DFT results

rhombohedral LuOBr (#166) by r2SCAN+rVV10 → compression modulus 45 GPa
triclinic LiYMo2O8 (#2) by r2SCAN → atomic volume 12.6 Å³ per atom [observed: volume = 13.00 Å³/atom (diffraction)]
tetragonal BaY2Mo2O3N4 (#139) by r2SCAN+rVV10 → net magnetic moment μ 0.00 μ_B/atom
orthorhombic CoMnO2 (#26) by r2SCAN+U → ρ 4.80 g cm⁻³, E_hull (compound itself excluded from the hull) 19 meV atom⁻¹
Pb2MnTeO6 (R3) by r2SCAN+U → ρ 8.57 g cm⁻³, E_hull (compound itself excluded from the hull) 9 meV atom⁻¹ [observed: Pb2MnTeO6 (cubic, Fm-3m): density = 8.643 g/cm³ (single crystal, X-ray density)]
cubic Ba2GdWO6 (#225) by r2SCAN → maximum atomic magnetic moment μ_max 6.87 μB, magnetization 0.61 T, energy of the lowest non-ferromagnetic order relative to the ferromagnetic state 23 meV per magnetic atom
orthorhombic MnPt3O6 (#65) by r2SCANh → energy gap at the r²SCANh level 1.12 eV, difference between the direct and fundamental band gaps (r2SCANh) 0.00 eV
tetragonal CoCu2Be2 (#139) by PBEsol with the coupling to phonons → linear specific heat coefficient 3.12 mJ/(mol K²)
tetragonal Fe2IrPd (#139) by r2SCAN → ρ 12.49 g cm⁻³, E_hull (compound itself excluded from the hull) 51 meV atom⁻¹, cohesive energy of the solid 5.26 eV/atom, Fermi-level density of states 0.68 per eV per atom
tetragonal LaMg2Zn4 (#129) by r2SCAN → ρ 5.42 g cm⁻³, cohesive energy of the solid 2.15 eV/atom, Fermi-level density of states 0.386 per eV per atom
orthorhombic WRe3Co2B3 (#38) by r2SCAN → atomic volume 10.6 Å³ per atom
Nd2CrN3 (Immm) by PBE → ρ 7.35 g cm⁻³, E_hull (compound itself excluded from the hull) 17 meV atom⁻¹, Fermi-level density of states 0.44 per eV per atom
rhombohedral La2FeAlO6 (#148) by r2SCAN+U → ρ 6.56 g cm⁻³, E_hull (compound itself excluded from the hull) 21 meV atom⁻¹
tetragonal K3Mn2P2F (#139), start: HSE06 by spin-polarised G0W0 from HSE06 → E(lowest unoccupied d) − E_CBM (G₀W₀/HSE06) 0.77 eV
Mg2VPt3 (P4/mmm) by r2SCAN → energy of the lowest non-ferromagnetic order relative to the ferromagnetic state -70 meV per magnetic atom
RbMo3S3 (P63/m) by r2SCAN → E_form -0.96 eV/atom
hexagonal MoAl5 (#182) by PBE → ρ 4.13 g cm⁻³, E_hull (compound itself excluded from the hull) -10 meV atom⁻¹, cohesive energy of the solid 4.15 eV/atom, Fermi-level density of states 0.17 per eV per atom [observed: MoAl5 (phase not stated): density = 3.981 g/cm³ (X-ray)]
orthorhombic Na5Hg3 (#55) by PBE → atomic volume 28.1 Å³ per atom
LiHoF4 (I41/a) by HSE06 (remark: 4f levels left out) → calculated E_g^dir 10.21 eV
Nb2RuSi (Cmmm) by r2SCAN → atomic volume 15.6 Å³ per atom
rhombohedral SnP2Se3S3 (#146) by HSE06+D3 → calculated E_g^dir 1.75 eV, ρ 4.11 g cm⁻³, E_hull (compound itself excluded from the hull) 9 meV atom⁻¹
triclinic NaLiS2O7 (#1) by r2SCAN → atomic volume 13.7 Å³ per atom
rhombohedral KAgF6 (#148) by r2SCAN → ρ 3.77 g cm⁻³, E_hull (compound itself excluded from the hull) -29 meV atom⁻¹, cohesive energy of the solid 2.63 eV/atom
tetragonal Hf2In5 (#127) by r2SCAN → ρ 9.52 g cm⁻³, E_hull (compound itself excluded from the hull) -53 meV atom⁻¹, cohesive energy of the solid 3.78 eV/atom, Fermi-level density of states 0.47 per eV per atom
rhombohedral Mg5Pt2Sn (#166) by r2SCAN → calculated band gap E_g 0.00 eV
SrSnS3 (Pnma) by r2SCAN → net magnetic moment μ 0.00 μ_B/atom
BCT-ZnO by r2SCAN → net magnetic moment μ 0.00 μ_B/atom [observed: ZnO (P63mc): saturation moment per atom = 0.0045 μB (298 K, defect-induced magnetism, 480 nm thick film, maximum versus thickness; bulk is diamagnetic, SQUID magnetometry)]
LaLu3S4 (I4/mmm) by r2SCAN → compression modulus 102 GPa
cubic LiNi3H4 (#223) by r2SCAN → net magnetic moment μ 0.00 μ_B/atom
Li3Rh4O8 (R-3m) by r2SCAN → maximum atomic magnetic moment μ_max 0.19 μB, magnetization 0.08 T, magnitude of the spin polarisation of the Fermi-level density of states 87 %, energy of the lowest non-ferromagnetic order relative to the ferromagnetic state 7 meV per magnetic atom
tetragonal CsInS2 (#140) by PBE → atomic volume 31.9 Å³ per atom
Pt3Cu9Al4 (P-43m) by PBE → ρ 9.91 g cm⁻³, E_hull (compound itself excluded from the hull) 57 meV atom⁻¹, cohesive energy of the solid 4.26 eV/atom, Fermi-level density of states 0.32 per eV per atom